| formula | symmetry | case | experimental value | theory | mean atomic volume [A^3/atom] |
|---|---|---|---|---|---|
| tetragonal N1 Nb1 Ta1 | P4/nmm | - | - | GGA-PBEsol | 12.9 |
| fluorite-type niobium dihydride | - | - | volume 7.92 Å³/atom (diffraction) | MACE-MPA-0 (machine-learned potential) | 7.9 |
| rhombohedral lanthanum aluminate | R-3c | - | volume 11.05 Å³/atom (diffraction) | PET-MAD-S 1.6 (machine-learned potential) | 10.8 |
| α-germanium telluride | R3m | - | GeTe (Fm-3m): volume 27.16 Å³/atom (diffraction) | DFT-LDA | 25.6 |
| cubic Cu3 Ir1 | Pm-3m | - | - | r²SCAN | 12.3 |
| orthorhombic ordered Nb0.5Ta0.5Mo | Cmmm | - | - | GGA-PBEsol | 16.3 |
| hexagonal cadmium telluride (CdTe) | P63/mmc | - | CdTe (F-43m): volume 34.01 Å³/atom (diffraction) | MACE-MPA-0 (machine-learned potential) | 29.0 |
| cubic Ca3 N1 Tl1 | Pm-3m | - | - | GGA-PBEsol | 23.2 |
| bcc vanadium | - | (001) plane strained biaxially by +0.5% | unstrained V (Im-3m): volume 13.85 Å³/atom (diffraction) | MEAM (force field) | 14.0 |
| hcp cadmium | - | - | volume 21.59 Å³/atom (diffraction) | PBEsol+D3(BJ) | 19.7 |
| orthorhombic iron diselenide | - | - | volume 16.51 Å³/atom (148 K, diffraction) | GGA-PBE | 16.7 |
| AlB2-type LuB2 | P6/mmm | - | volume 11.26 Å³/atom (diffraction) | r²SCAN | 11.1 |
| zinc-blende beryllium telluride | - | - | - | GGA-PBEsol | 22.1 |
| cubic Al3 Pb1 | Pm-3m | - | - | GGA-PBE | 21.5 |
| Y3PbC | Pm-3m | - | - | DFT-LDA | 22.2 |
| cubic cesium hexafluoronickelate(IV) (Cs2NiF6) | Fm-3m | - | - | GGA-PBEsol | 19.2 |
| tetragonal Au1 Pt1 | P4/mmm | - | - | GGA-PBEsol | 16.0 |
| tetragonal Cd2 Hg1 S2 Se1 | I-4m2 | - | - | Stillinger-Weber (force field) | 25.8 |
| cubic Ag1 Au1 In1 | F-43m | - | - | GGA-PBEsol | 21.5 |
| body-centered tetragonal indium | - | - | volume 25.49 Å³/atom (diffraction) | r²SCAN | 26.3 |
| hexagonal Ag1 Al2 Ti1 | P-6m2 | - | - | DFT-LDA | 15.6 |
| fluorite-type lanthanum dihydride | - | (001) plane strained biaxially by -1.5% | unstrained LaH2 (Fm-3m): volume 15.00 Å³/atom (diffraction) | GGA-PBE | 14.9 |
| HfNbSi | P3m1 | - | - | GGA-PBE | 19.2 |
| hcp yttrium | - | 1.5 GPa | Y (P63/mmc) at ambient pressure: volume 33.79 Å³/atom (diffraction) | MACE-MPA-0 (machine-learned potential) | 31.4 |